First-principles data

1. GaScAlBN4 (Aem2, orthorhombic): MACE-MPA-0 (machine-learned potential) bulk modulus B0 184 GPa
2. ordered In0.5Ga0.5AlS3(010) (Cm, monoclinic), 7.4 Å film: PBE (remark: doubtful: it includes the strain energy of another functional's geometry) surface energy 0.47 J/m2
3. Ge2BiSbTe5(010) (Cm, monoclinic), 6.0 Å film: PBEsol E_vac − E_VBM 4.50 eV
4. TiNb2CN2 (I4mm, tetragonal), substitutional O impurity at the N site (next to 5 Nb and 1 Ti), 10% O: r2SCAN electronic density of states near the Fermi level (within about 0.4 eV) 0.403 states/eV per atom
5. Zr2As3Se (P4mm, tetragonal), substitutional S impurity at the Se site, 1 in 4: PBEsol electronic density of states near the Fermi level (within about 0.4 eV) 0.247 states/eV per atom
6. SnGeSi6O16 (C2): PBEsol (remark: doubtful) harmonic mean of the directional hole effective masses 3.307 m0
7. Sb4SeSTe4 (Pm), sheet, 1 layer: optB88-vdW ΔEf -0.08 eV atom⁻¹
8. ordered Sc0.5Al0.5N(11-20) (P3m1, trigonal), 10.0 Å film: HSE06 theoretical energy gap 3.16 eV
9. calcium cadmium oxide (Ca3CdO4) (P4/mmm, tetragonal), (110) surface, 11.9 Å film: SevenNet-l3i5 (machine-learned potential) surface energy 0.60 J/m2
10. ordered In0.5Al0.5Sb(11-20) (R3m, rhombohedral), 11.2 Å film: MS2 EA 4.19 eV
11. PdPtSbI(11-20) (P3m1, trigonal), 8.5 Å film: r2SCAN+SOC WF 4.68 eV
12. GaAl2Sb2As(100) (Imm2, orthorhombic), 10.7 Å film: r2SCAN EA 4.20 eV
13. NbZr3O8 (Pmm2): r2SCAN (remark: doubtful) electronic density of states near the Fermi level (within about 0.4 eV) 0.296 states/eV per atom
14. LaGaSb2 (C2221), (110) surface, 4.3 Å film: PET-OMat-S (machine-learned potential) surface energy 0.68 J/m2
15. ordered BeZn2Te0.5SSe1.5 (Cm, monoclinic): PBE (remark: doubtful: it includes the strain energy of another functional's geometry) mixing energy relative to Be2Zn4S3Se3 and Be2Zn4Te3Se3 in the P1 structure 28.87 meV per atom
16. MgI2O6 (P3, trigonal): PBE+D3(BJ) (remark: doubtful) ΔEf -0.91 eV atom⁻¹
17. antifluorite Li2Se (Fm-3m), (111) surface, 17.2 Å film: LDA surface energy 0.40 J/m2
18. baddeleyite-type hafnia(010), 10.4 Å film: PBE theoretical energy gap 1.89 eV; vs experiment: bulk HfO2 (monoclinic, P21/c): band gap 5.7 eV
19. ordered Ba0.5Ca0.5TiO3 (Amm2, orthorhombic), neutral O vacancy defect (3-fold site), 30-atom cell: SCAN (remark: doubtful: the moment doesn't fit the electron count, so bands are partly filled on this k-mesh) total spin moment ms of the cell 1.655 Bohr magnetons, largest atomic spin magnetic moment 0.329 Bohr magnetons
20. InGa2As2Bi (P3m1, trigonal): PBE cell volume per atom 28.8 Å³/atom
21. ZrPI, ultrathin sheet: r2SCAN+rVV10 (remark: doubtful) EA 4.83 eV
22. Ge4SiC3(11-20) (P3m1, trigonal), 8.4 Å film: PW91 theoretical energy gap 0.00 eV
23. ordered Cd0.2Mg0.8S (Cm, monoclinic): r2SCAN lattice parameter along the a axis 6.997 Å, unit-cell parameter b 4.040 Å, lattice parameter c 16.54 Å
24. HgZnSeTe (P3m1), (11-20) surface, 6.5 Å film: PBEsol E_vac − E_VBM 5.52 eV
25. Bi2Te3 (R-3m), sheet, 2 layers: LDA cleavage energy Ecl 0.30 J/m2
26. Heusler MnRh2Sn(110), 6.6 Å film: r2SCAN (remark: doubtful: it includes the strain energy of another functional's geometry) surface energy 1.56 J/m2
27. BAlN2 (P-4m2), O substituting for N, under -1% of biaxial strain in the (001) plane (on the ordered crystal's own axes), 25% O: PBEsol theoretical maximum bandgap in the neighbourhood of the Fermi energy 1.080 eV, theoretical E_gap (HOMO-LUMO) 0.000 eV
28. CoNiGeSi3(11-20) (R3m, rhombohedral), 7.6 Å film: r2SCAN WF 5.00 eV
29. Pd-Zn-Al compound PdZnAl4 (I422, tetragonal): PET-OMAD-S (machine-learned potential) (remark: without LO-TO splitting) maximum zone-center phonon frequency (no LO-TO splitting) 313 cm^-1
30. HfTiO4 (Pmc21), Ta substituting for Hf, 1 in 4: AM05 (remark: doubtful: the moment doesn't fit the electron count, so bands are partly filled on this k-mesh) total spin moment ms of the cell 0.778 Bohr magnetons, largest atomic spin magnetic moment 0.139 Bohr magnetons
31. ordered BiSbSe0.5S1.5Te (Pm, monoclinic): PBE+D3(BJ) ΔEf -0.26 eV atom⁻¹
32. TlCl (Fm-3m), (001) surface, 13.1 Å film: PBEsol theoretical energy gap 2.88 eV; vs experiment: bulk TlCl (Pm-3m): band gap 3.2 eV (single crystal, luminescence excitation spectra)